Computed values

With GGA-PBE, we obtain for L12 Pd3Fe (Pm-3m, no. 221) (-2.4% biaxial strain in the (001) plane) a density of states within about 0.2 eV of the Fermi level of 0.916 states/eV per atom, a mean Fermi velocity of 2.990 10⁵ m/s, a spin polarisation near the Fermi level of -50.65 %, a largest spin moment on one atom of 3.273 μB, an energy relative to the unstrained cell of 11.33 meV/atom and a mean in-plane stress, positive in tension of -5.235 GPa. In experiments on unstrained Pd3Fe (Cu3Au type, Pm-3m), the ordered moment is 3.1 μB (for Fe, atomically ordered, neutron diffraction). With PET-MAD-S 1.6 (machine-learned potential), we obtain for TiNbN2 (P4/mmm) (+4.5% shear strain between [110] and [001]) an energy relative to the unstrained cell of 4.675 meV/atom and a shear stress of 3.224 GPa. With r²SCAN, we obtain for rhombohedral Zr6CN3 (R3, no. 146) a density of states within about 0.2 eV of the Fermi level of 0.590 states/eV per atom. With GGA-PBE, we obtain for Ga4P3As (Amm2) (at 1.5 GPa) (remark: doubtful) a static dielectric constant of 13.3. Calculations on trigonal silicon carbide (SiC) (P3m1, no. 156) (at 1 GPa) with GFN1-xTB (tight binding) (remark: doubtful: it relaxed to a cell whose proportions differ from the given one's by over 8%) yield a density of states within about 0.2 eV of the Fermi level of 0.203 states/eV per atom. With GGA-PBEsol, we obtain for Y2GaInN4 (R3m) a hole mass (harmonic mean over directions) of 0.631 m_e. Calculations on monoclinic In3Ga2As2Sb3 (Cm, no. 8) (-1.5% uniaxial strain along [100]) with GGA-PBEsol yield a lattice constant a of 14.31 Å, a lattice constant b of 4.375 Å, a lattice constant c of 10.69 Å, a density of 5.681 g/cm³, a mean distance to the nearest neighbour of 2.582 Å and a shortest distance from As to its first shell of neighbours of 2.469 Å. Calculations on monoclinic Al4PAsSb2 (Cm, no. 8) (on the lattice of Ga4PAsSb2) with GGA-PBEsol yield a mean distance to the nearest neighbour of 2.461 Å and a mean distance from the Al site to its 4 nearest neighbours of 2.528 Å. Calculations on orthorhombic BiSbS2I2 (Pmn21, no. 31) with PBE+D3(BJ) (remark: doubtful) yield a hole mass (harmonic mean over directions) of 0.557 m_e. Calculations on hexagonal ordered W0.5Mo0.5O2 (P-6m2, no. 187) (+0.5% uniaxial strain along [1-100]) with PBE+D3(BJ) (remark: without LO-TO splitting) yield a highest zone-center phonon of 719 cm⁻¹. Calculations on SnGeO4 (Pmn21) with MS2 yield an electron effective mass of 0.18 electron masses. Calculations on NbReS2Se2 (P-6m2) with rev-vdW-DF2 yield a formation energy of -0.70 eV per atom. With r2SCAN+rVV10, we obtain for monoclinic ordered Hf0.375Ti0.625N (P2/m, no. 10) (+3% biaxial strain in the (001) plane) a density of states within about 0.4 eV of the Fermi level of 0.405 states/eV per atom. With GGA-PBE, we obtain for NaCrP2S7 (C2) (+2.4% biaxial strain in the (001) plane) a largest spin moment on one atom of 2.824 μB, an energy relative to the unstrained cell of 5.064 meV/atom and a mean in-plane stress, positive in tension of 1.403 GPa. With PET-OMat-S+D3(BJ) (machine-learned potential), we obtain for Ge3N4 (P31c) (+1% uniaxial strain along [0001]) a volume of 12.6 Å³ per atom. Calculations on tetragonal lead metastannate (PbSnO3) (P4mm, no. 99) with MS2 yield a volume of 13.6 Å³ per atom. Measurements on PbSnO3 (Fd-3m) find a volume of 15.39 Å³/atom (diffraction). With GGA-PBEsol, we obtain for wurtzite indium(III) phosphide (+2% biaxial strain in the (0001) plane) a lowest optical phonon at the zone centre (negative if imaginary) of 51.18 cm⁻¹. Calculations on orthorhombic ordered GeS0.5Se0.5 (Pmn21, no. 31) with r²SCAN yield a hole mass (harmonic mean over directions) of 0.297 m_e. Calculations on tetragonal CsRbSn2Br6 (P4/mmm, no. 123) (+2% biaxial strain in the (100) plane) with HSE06@PBE yield a computed smallest direct gap of 1.082 eV. With GGA-PBEsol, we obtain for rhombohedral MgPbSe2 (R-3m, no. 166) a lowest optical phonon at the zone centre (negative if imaginary) of 66.83 cm⁻¹. Calculations on W2SSe3 (P-6m2) with PBE+D3(BJ) yield a volume of 19.2 Å³ per atom. Calculations on tetragonal Cs2CuAsF6 (P4/mmm, no. 123) with GGA-PBEsol yield a density of 4.902 g/cm³, a mean distance to the nearest neighbour of 2.252 Å, a lattice constant a of 4.212 Å, a lattice constant c of 9.895 Å and a mean distance from the As site to its 6 nearest neighbours of 2.069 Å. Calculations on rocksalt hafnium monocarbide (Fm-3m, no. 225) with GGA-PBEsol (remark: without LO-TO splitting) yield a highest zone-center phonon of 450 cm⁻¹. Calculations on a nanosheet of BiSbBr6 with GGA-PBE yield a computed smallest direct gap of 2.690 eV. With PBE0@PBE, we obtain for 3R-indium monoselenide (+3% uniaxial strain along [0001], other dimensions held) a computed band gap of 1.37 eV. Measurements on unstrained InSe (R3m) find a band gap of 1.26 eV (300 K, Photoluminescence). With GGA-PBEsol, we obtain for a nanosheet of Cd2FeO6 (remark: doubtful: the run may have ended in a false, metastable or unconverged electronic or spin state) a magnetic moment of 0.28 μB per atom. With GGA-PBE, we obtain for monoclinic Pt2Te2SeS (Pm, no. 6) a volume of 22.7 Å³ per atom. Calculations on trigonal Ga2S2Se (P-3m1, no. 164) with rVV10 yield a volume of 23.5 Å³ per atom. With PET-MAD-S 1.6 (machine-learned potential), we obtain for trigonal ordered Ga0.5Al0.5Sb (P3m1, no. 156) a volume of 29.2 Å³ per atom. With rev-vdW-DF2, we obtain for SnZnO2 (P4/nmm) a volume of 17.1 Å³ per atom. With PBE+D3(BJ), we obtain for trigonal ordered Hf0.5Ti0.5S2 (P-3m1, no. 164) (+2.4% uniaxial strain along [0001]) (remark: without LO-TO splitting) a highest zone-center phonon of 358 cm⁻¹. With SCAN, we obtain for hexagonal PbHfSi3O9 (P-6c2, no. 188) a hole mass (harmonic mean over directions) of 1.142 m_e.